Computed values

Fe2Co2Zn in R-3m
functional: r2SCAN meta-GGA
net moment: 1.8 μB/atom

orthorhombic Li₂GeSe₂S in Cmc2₁
functional: r2SCAN+rVV10
net moment: 0.0 μB/atom

tetragonal CsCo₂Se₂ in I4/mmm
functional: r2SCAN meta-GGA
largest atomic moment: 2.09 μB
magnetisation: 0.00 T
lead of parallel spins over the best other order: -15 meV per magnetic atom
observed: ordered moment = 0.52 μB (single crystal, for Co, SQUID-VSM magnetisation)

cubic K₂MgIrO₆ in Fm3̄m
functional: DFT (PBE)
energy of formation: -1.3 eV/atom

monoclinic Rb₂TeO₃ in C2/m
functional: an optimally tuned hybrid (PBE-based)
tuned share of exact exchange at short range: 27.8 %
spread of the Wannier function that it's tuned on: 2.29 Å²

tetragonal GdB₂C₂ in P4/mbm
functional: DFT (PBE)
largest atomic moment: 6.85 μB
magnetisation: 0.00 T
size of the spin polarisation at Fermi level: 0.0 %
lead of parallel spins over the best other order: -12 meV per magnetic atom

BeGe2Te in R3m
functional: r2SCAN+rVV10
net moment: 0.0 μB/atom

monoclinic Na₃FeF₆ in P2₁/c
functional: a study of an altermagnet's splitting in HSE06 (with r2SCAN+U's k-mesh correction)
mean altermagnetic splitting in HSE06: 0.005 eV

tetragonal CsBF₄ in P4/nmm
functional: DFT (PBE)
energy of formation: -3.0 eV/atom
observed: CsBF4 (Pnma): formation enthalpy = -1887.8 kJ/mol (298 K)

rhombohedral Li₄MgNi₃O₈ in R3̄m
functional: r2SCAN meta-GGA
density: 4.45 g/cm³
energy above competing phases: 19 meV/atom
cohesive energy: 4.55 eV/atom
states at Fermi level: 0.20 per eV per atom

triclinic C₆H₄O₂S₂ in P1̄
functional: r2SCAN+D4
energy of formation: -0.1 eV/atom

Na2Cd4S5 in I-4
functional: r2SCANh
net moment: 0.0 μB/atom

SnP2Se6 in R3
functional: r2SCAN meta-GGA
electronic permittivity by r2SCAN: 8.24

cubic TaOsSb in F4̄3m
functional: r2SCAN meta-GGA
bulk modulus: 205 GPa

tetragonal ordered Cs₀.₆Li₀.₄Cl in P4̄m2
functional: r2SCAN+rVV10, harmonic
lowest optical phonon at Γ (negative if imaginary) by r2SCAN: 18 cm⁻¹
highest phonon at Γ without the LO shift by r2SCAN: 404 cm⁻¹
lowest phonon among the waves that double the cell (negative if imaginary) by r2SCAN: 9 cm⁻¹
most imaginary phonon (negative, or 0 if there is none) by r2SCAN: 0 cm⁻¹
top of the phonon spectrum by r2SCAN: 419 cm⁻¹
mean phonon frequency by r2SCAN: 146 cm⁻¹

rhombohedral Ca₂AlVO₆ in R3̄
functional: r2SCAN meta-GGA
net moment: 0.0 μB/atom